orthorhombic ReMoNb2S8 (space group Pmm2) | PET-MAD-S 1.6 (machine-learned potential) (remark: doubtful: it includes the strain energy of another functional's geometry) | formation energy per atom: -0.96 eV per atom
monoclinic MoSnZr2Te8 (space group P2/m) | rVV10 (remark: not the ground state) | formation energy per atom: -0.42 eV per atom
orthorhombic ordered Ta0.25Nb0.75O2 (space group Pmmm) | DFT-PBEsol | formation energy per atom: -2.63 eV per atom
monoclinic BiCdS2Br (space group C2/m) | DFT-PBE | formation energy per atom: -0.61 eV per atom
sulvanite-type TaCu3S4 | PET-OMat-S+D3(BJ) (machine-learned potential) | formation energy per atom: -0.62 eV per atom
rhombohedral ordered InGa0.5Al0.5O3 (space group R3) | DFT-PBEsol | formation energy per atom: -2.03 eV per atom
CsBa2 (space group P63/mmc) | MS2 (remark: doubtful: it includes the strain energy of another functional's geometry) | formation energy per atom: 0.24 eV per atom
orthorhombic ordered InP0.5As0.25Sb0.25 (space group Pmm2) | PET-MAD-S 1.6+D3(BJ) (machine-learned potential) | formation energy per atom: -0.29 eV per atom
monoclinic ordered LaAl0.5Ga0.5O3 (space group C2/m) | DFT-PBE | formation energy per atom: -2.99 eV per atom
Zn4TeSe3 (space group P-43m) | PET-OMAD-S+D3(BJ) (machine-learned potential) | formation energy per atom: -0.51 eV per atom
monoclinic ordered Ge1.5SnSi0.5N4 (space group Pm) | vdW-DF-C09 | formation energy per atom: -0.25 eV per atom
TlBiF4 (space group P-421m) | DFT-PBE | formation energy per atom: -2.22 eV per atom
rhombohedral MgSbSe3 (space group R-3), 2D sheet, 1 monolayer | PET-MAD-S 1.6+D3(BJ) (machine-learned potential) | formation energy per atom: -0.52 eV per atom
Ru3RhCo2Al6 (space group Cmmm) | PET-OMat-S (machine-learned potential) | formation energy per atom: -0.72 eV per atom
MnP-type PdSi | DFT-PBEsol | formation energy per atom: -0.61 eV per atom [measured: formation enthalpy -57.7 kJ/mol (298 K)]
orthorhombic Ag4Li4S3O (space group Imm2) | DFT-PBE | formation energy per atom: -0.74 eV per atom
monoclinic ordered In0.125Ga0.5Al0.375Sb0.5As0.5 (space group Pm) | DFT-PBEsol | formation energy per atom: -0.19 eV per atom
tetragonal GaInCdSe4 (space group I-4) | DFT-r2SCAN (remark: doubtful: it includes the strain energy of another functional's geometry) | formation energy per atom: -0.73 eV per atom
MgCdSe2 (space group R-3m) | DFT-PBEsol | formation energy per atom: -0.85 eV per atom
rutile GeO2 (space group P4_2/mnm) | SevenNet-l3i5+D3(BJ) (machine-learned potential) | formation energy per atom: -1.71 eV per atom [measured: formation enthalpy -580.1 kJ/mol, or -2.004 eV/atom (298.15 K)]
triclinic Sb3As5O12 (space group P1) | PBE+D3(BJ) | formation energy per atom: -1.19 eV per atom
orthorhombic NbTa2Si6 (space group C222) | rev-vdW-DF2 (remark: doubtful: it includes the strain energy of another functional's geometry) | formation energy per atom: -0.46 eV per atom
rhombohedral Au3AsS3 (space group R3c) | DFT-r2SCAN (remark: doubtful: it includes the strain energy of another functional's geometry) | formation energy per atom: -0.10 eV per atom
ordered WTe1.25Se0.75, 2D sheet | DFT-PBEsol | formation energy per atom: -0.24 eV per atom
monoclinic ordered Ga0.4Al0.6As0.4P0.6 (space group Cm) | rSCAN (remark: doubtful: it includes the strain energy of another functional's geometry) | formation energy per atom: -0.62 eV per atom
rhombohedral CdPbSeTe (space group R3m) | DFT (LDA) | formation energy per atom: -0.38 eV per atom
monoclinic ordered In0.2Ga0.4Al0.4As0.8P0.2 (space group Cm) | DFT-r2SCAN (remark: doubtful: it includes the strain energy of another functional's geometry) | formation energy per atom: -0.51 eV per atom
orthorhombic TlAgSe (space group Pnma) | DFT-r2SCAN | formation energy per atom: -0.31 eV per atom [measured: formation enthalpy -74.3 kJ/mol (298 K, EMF)]
rhombohedral Nb2CS2 (space group R-3m) | optB88-vdW (remark: doubtful: it includes the strain energy of another functional's geometry) | formation energy per atom: -1.06 eV per atom
rhombohedral ordered AgAl0.25Ga0.75OSe (space group R3m) | SevenNet-0 (machine-learned potential) (remark: doubtful: it includes the strain energy of another functional's geometry) | formation energy per atom: -0.65 eV per atom
monoclinic BiSbSeTe2 (space group P2_1/m) | PBE+D3(BJ) | formation energy per atom: -0.22 eV per atom
monoclinic NiMn3Te4 (space group P2/m) | SevenNet-0 (machine-learned potential) | formation energy per atom: -0.13 eV per atom